{"formula": "HfO₈TiV₂", "sg": "P2", "case": "-0.8% biaxial strain in the (001) plane", "xc": "DFT-PBE", "mean atomic volume [Å³/atom]": 11.9}
{"formula": "cubic PbTiO3", "sg": "Pm-3m", "xc": "DFT-PBEsol", "mean atomic volume [Å³/atom]": 12.1, "expt.": "PbTiO3 (P4mm): volume = 12.66 Å³/atom (90 K, diffraction)"}
{"formula": "V2NbTa2C5", "sg": "Imm2", "xc": "PET-OMAD-S (machine-learned potential)", "mean atomic volume [Å³/atom]": 10.1}
{"formula": "O₃Sn₂Zn", "sg": "C2/m", "xc": "DFT-PBEsol", "mean atomic volume [Å³/atom]": 16.0}
{"formula": "CoRuNi2Ge4", "sg": "Pm", "case": "+2.4% uniaxial strain along [010]", "xc": "SevenNet-0 (machine-learned potential)", "remark": "doubtful: it relaxed to a cell whose proportions differ from the given one's by over 8%", "mean atomic volume [Å³/atom]": 13.9}
{"formula": "SSeZn₂", "sg": "P-4m2", "xc": "optB88-vdW", "mean atomic volume [Å³/atom]": 22.2}
{"formula": "CoGePtSi", "sg": "Pm", "case": "-1.5% biaxial strain in the (001) plane", "xc": "PET-OMat-S (machine-learned potential)", "mean atomic volume [Å³/atom]": 14.2}
{"formula": "Sc₂Se₂Te₂Zn", "sg": "C2", "xc": "DFT-PBEsol", "mean atomic volume [Å³/atom]": 30.1}
{"formula": "MgO₂Zn", "sg": "P3m1", "case": "-2% uniaxial strain along [0001]", "xc": "PET-OMat-S (machine-learned potential)", "mean atomic volume [Å³/atom]": 12.2}
{"formula": "AgHf₂LaO₆", "sg": "P4/mmm", "case": "at 8 GPa", "xc": "PET-OMat-S (machine-learned potential)", "mean atomic volume [Å³/atom]": 13.2}
{"formula": "GeSiSn", "sg": "P3m1", "xc": "DFT-PBEsol", "mean atomic volume [Å³/atom]": 25.5}
{"formula": "MoNb", "sg": "Cmmm", "xc": "DFT (LDA)", "mean atomic volume [Å³/atom]": 16.1}
{"formula": "Th2P2SeS", "sg": "P21/m", "xc": "DFT-PBEsol", "mean atomic volume [Å³/atom]": 21.6}
{"formula": "CuFNSc", "sg": "P3m1", "xc": "BLYP", "mean atomic volume [Å³/atom]": 15.8}
{"formula": "AlCuTi₂", "sg": "Cmmm", "case": "at 4 GPa", "xc": "DFT-PBEsol", "mean atomic volume [Å³/atom]": 14.3}
{"formula": "L12 ScPt3", "sg": "Pm-3m", "xc": "DFT-PBE", "mean atomic volume [Å³/atom]": 16.1, "expt.": "volume = 15.50 Å³/atom (diffraction)"}